First-principles data

r2SCAN predicts that K2S2O6 (space group P321) has a bulk modulus of 15 GPa.
r2SCAN gives Fe4ThB (space group P6/mmm) a volume of 13.8 Å³/atom.
HSE06 predicts that BaGaBO3F2 (space group P6_3/m) has a calculated band gap of 7.21 eV.
r2SCAN predicts that the (10-14) face of ilmenite TiCdO3 has a surface energy of 0.92 J/m2.
r2SCAN predicts that L12 InZr3 has a shear modulus of 55 GPa and a Young's modulus of 140 GPa.
Experiment gives CoFe2 (phase not stated) a saturation magnetisation of 2.43 T (298 K, saturation induction, approximate composition). r2SCAN gives CoFe2 (space group I4/mmm) a largest atomic moment of 2.94 μB, a magnetisation of 2.51 T, a size of the spin polarisation at Fermi level of 14 % and a lead of parallel spins over the best other order of 279.2 meV per magnetic atom.
r2SCAN gives Nb3P2 (space group Pnma) a formation energy of -0.98 eV/atom.
In the lab, CuSiO3 (dehydrated dioptase, R-3) shows a band gap of 3.52 eV (powder, 300 K, UV-VIS reflectance). G0W0 from HSE06 gives CuSiO3 (space group Pmma) a least direct gap within one spin by G0W0 from HSE06 of 6.67 eV, a splitting of the conduction edge between the spins by G0W0 from HSE06 of 0.00 eV, a band gap by G0W0 from HSE06 of 6.28 eV and a splitting of the valence edge between the spins by G0W0 from HSE06 of 0.00 eV.
G0W0 with spin-orbit coupling predicts that AlZn2AgTe4 (space group I-42m) has a calculated band gap of 2.10 eV.
r²SCAN+U gives VScO3 (space group R-3) (remark: the magnetic order is undecided) a largest atomic moment of 1.55 μB, a magnetisation of 0.43 T and a lead of parallel spins over the best other order of 0.0 meV per magnetic atom.
derived from the RPA on the spins' coupling (on r²SCAN+U's orbitals) gives CoAl2O4 (space group Fd-3m) a lead of the best antiparallel order over parallel spins by the RPA of 8 meV per magnetic atom.
r2SCAN gives Sc3Ni2Al3 (space group P-62m) a net magnetic moment of 0.00 μB/atom.
r2SCAN predicts that B2 RuZr (space group Pm-3m) has a bulk modulus of 193 GPa.
HSE06 gives Mg4TeSe3 (space group Pmn2_1) a calculated least direct gap of 3.49 eV.
r2SCAN predicts that FeMn2B2 (space group P4/mbm) has a bulk modulus of 222 GPa.
r2SCAN gives YGd3O6 (space group Ia-3) a formation energy of -3.77 eV/atom.